DFT results

InSc₃O₆ in R3, No. 146
functional: HSE06
calculated band gap: 5.64 eV

diamond cubic Si in Fd-3m, No. 227
functional: HSEsol
calculated band gap: 1.13 eV
lab value: band gap = 1.12 eV (adamantine, 300 K)

CoNiB₂(110) in Amm2, No. 38, 6.2 Å film
functional: GGA-PBEsol
calculated band gap: 0.00 eV

Ag₄TiS₄ in I-42m, No. 121
functional: HSE03
calculated band gap: 2.05 eV

ordered K₀.₅Na₀.₅I in R-3m, No. 166
functional: GGA-PBE
calculated band gap: 3.84 eV

LaYLuScO₆ in R3, No. 146
functional: r²SCAN
calculated band gap: 4.42 eV

SnGeTeSe, atomically thin sheet
functional: r²SCAN
calculated band gap: 0.76 eV

AlPS₄(100) in I-4, No. 82, 11.1 Å film
functional: LDA
calculated band gap: 1.85 eV

γ-TiAl in P4/mmm, (110) surface, 16.0 Å film
functional: WC
calculated band gap: 0.00 eV
lab value: bulk TiAl (phase not stated): band gap = 0 eV (metallic, no gap)

YAlO₃ in R-3c, No. 167
functional: HSE06
calculated band gap: 6.82 eV

Ga6P5As in C2, (100) surface, 17.6 Å film
functional: GLLB-SC
calculated band gap: 1.98 eV

normal spinel MgAl₂O₄
functional: LDA+U
calculated band gap: 5.49 eV

Sc2GaN3 in P-3m1, (10-10) surface, 8.1 Å film
functional: GGA-PBEsol
calculated band gap: 0.80 eV

CsRbLu₂Se₄(010) in C2/m, No. 12, 10.4 Å film
functional: GGA-PBE
calculated band gap: 1.83 eV

fcc Ir(001) in Fm-3m, No. 225, 3.8 Å film
functional: vdW-DF-C09
calculated band gap: 0.00 eV
lab value: bulk Ir (fcc, Fm-3m): band gap = 0 eV (a metal, no gap)

Fe₂As(001) in P4/nmm, No. 129, 11.6 Å film
functional: r²SCAN
calculated band gap: 0.00 eV
lab value: bulk Fe2As (P4/nmm): band gap = 0 eV (metallic, no gap)

ordered AlP₀.₅As₀.₅(11-20) in R3m, No. 160, 9.9 Å film
functional: HSE06
calculated band gap: 1.49 eV

ZrSnTe4 in C2/m
functional: vdW-DF
calculated band gap: 0.00 eV

Ti₃Cu₂Al in Pmmn, No. 59
functional: r²SCAN
calculated band gap: 0.00 eV

Nb2O5 in Pmmn
functional: HSE06@PBE
calculated band gap: 4.08 eV
lab value: Nb2O5 (phase not stated): band gap = 3.4 eV (n-type)

Te-I
functional: HSE06
calculated band gap: 0.58 eV
lab value: band gap = 0.34 eV (direct)

CaSb₂, (010)-oriented film, about 9 Å thick, with Eu for the outermost Ca
functional: PBE+U
calculated band gap: 0.00 eV

cotunnite-type CaH2 in Pnma, (010) surface, 3.5 Å film
functional: HSE06
calculated band gap: 4.52 eV

CuAlTe₂ in R-3m, No. 166
functional: GGA-PBEsol
calculated band gap: 0.00 eV
lab value: CuAlTe2 (I-42d): band gap = 2.06 eV

Au3AsS3 in R3c
functional: r²SCAN
calculated band gap: 1.50 eV

delafossite AgInO₂(11-20) in R-3m, No. 166, 9.9 Å film
functional: LAK
calculated band gap: 0.91 eV
lab value: bulk AgInO2 (R-3m): band gap = 2.0 eV

zinc blende TaC(110), 6.8 Å film
functional: GGA-PBEsol
remark: doubtful: the gap is so narrow that the bands may be crossed or inverted
calculated band gap: 0.09 eV

Hf₃Sb₂S₃(10-10) in P-62m, No. 189, 18.8 Å film
functional: LAK
calculated band gap: 0.00 eV

Pb₃ZrTi₂O₉ in Pm, No. 6
functional: HSE06
calculated band gap: 3.34 eV

φ-AgIn2 in I4/mcm
functional: LDA
calculated band gap: 0.00 eV
lab value: band gap = 0 eV (C16, a metal, no gap)

In₆As₂SbP₃ in Cm, No. 8
functional: GGA-PBE
calculated band gap: 0.00 eV

ordered Mg₀.₅Zn₀.₅O in R3m, No. 160
functional: LDA
calculated band gap: 1.44 eV
lab value: Mg0.5Zn0.5O (alloy): band gap = 4.5 eV (film, metastable solid solution)